{"formula": "Fe4(P4O13)(PO4)(P2O7)", "sg": "P-1", "xc": "r2SCAN+U", "volume [Å3/atom]": 13}
{"formula": "hexagonal Sc10As3Se3", "sg": "P-62m", "xc": "r²SCAN", "volume [Å3/atom]": 19}
{"formula": "tetragonal Ga3InCu4Y2", "sg": "P-4m2", "xc": "r²SCAN", "volume [Å3/atom]": 18}
{"formula": "Pt8Cu2Ga", "sg": "C2/m", "xc": "r²SCAN", "volume [Å3/atom]": 15}
{"formula": "monoclinic MnMoLa2Si2C", "sg": "Cm", "xc": "r²SCAN", "volume [Å3/atom]": 20}
{"formula": "hexagonal InCuPr", "sg": "P-62m", "xc": "r²SCAN", "volume [Å3/atom]": 23}
{"formula": "rhombohedral PdIrRh2", "sg": "R-3m", "xc": "r²SCAN", "volume [Å3/atom]": 14}
{"formula": "hexagonal SnTi4C3", "sg": "P63/mmc", "xc": "r²SCAN", "volume [Å3/atom]": 12}
{"formula": "Yb2RuOsO6", "sg": "C2/m", "xc": "r²SCAN", "volume [Å3/atom]": 12}
{"formula": "triclinic C13H10O4", "sg": "P-1", "xc": "r2SCAN+rVV10", "volume [Å3/atom]": 9}
{"formula": "orthorhombic RuMgGe", "sg": "Pnma", "xc": "r²SCAN", "volume [Å3/atom]": 16}
{"formula": "tetragonal Mn2CeSi2", "sg": "I4/mmm", "xc": "r²SCAN", "volume [Å3/atom]": 18}
{"formula": "triclinic CuLiP3O9", "sg": "P-1", "xc": "r²SCAN", "volume [Å3/atom]": 12, "measured": "volume = 11.98 Å³/atom (diffraction)"}
{"formula": "YAsO3", "sg": "R-3", "xc": "r2SCAN+rVV10", "volume [Å3/atom]": 17}
{"formula": "orthorhombic SnNaCs2Sb2", "sg": "Ibam", "xc": "r2SCAN+rVV10", "volume [Å3/atom]": 39}
{"formula": "rhombohedral Al3PdCa2", "sg": "R-3m", "xc": "r²SCAN", "volume [Å3/atom]": 20}